DFT results

Compound & Space group & Functional & Volume [Å^3/atom] & measured \\
\hline
Y4S3 & R-3m & r2SCAN+rVV10 & 23.0 & - \\
barium silver indium germanide (BaAgIn$_{2}$Ge) & I4mm & r2SCAN meta-GGA & 26.3 & - \\
hafnium copper silicide (Hf$_{4}$CuSi) & P4/mcc & r2SCAN meta-GGA & 18.5 & - \\
bismuth titanium tungsten oxide (Bi$_{6}$Ti$_{3}$WO$_{18}$) & P1 & r2SCAN meta-GGA & 13.1 & - \\
ytterbium iron aluminum silicide (Yb$_{5}$Fe$_{4}$Al$_{17}$Si$_{6}$) & P4/mmm & r2SCAN meta-GGA & 16.2 & volume 16.50 Å³/atom (296 K, diffraction) \\
LiAc(SO$_{4}$)$_{2}$ & P$\bar{3}$m1 & r2SCAN meta-GGA & 13.4 & - \\
Ti9Zn2Al & P4/mmm & r2SCAN meta-GGA & 16.2 & - \\
cesium silver niobium chloride (CsAg$_{2}$NbCl$_{8}$) & P$\bar{1}$ & r2SCAN+rVV10 & 28.7 & - \\
thallium cobalt tin chloride (TlCo$_{2}$SnCl$_{8}$) & R$\bar{3}$ & r2SCAN+U+rVV10 & 25.5 & - \\
Ag$_{3}$Sn intermetallic & Pm$\bar{3}$m & r2SCAN meta-GGA & 18.9 & Ag3Sn (Pmmn): volume 18.49 Å³/atom (diffraction) \\
CdOH & C2/m & r2SCAN+rVV10 & 13.3 & - \\
Ca$_{4}$Ge$_{5}$Si$_{2}$ & P2/m & r2SCAN meta-GGA & 22.3 & - \\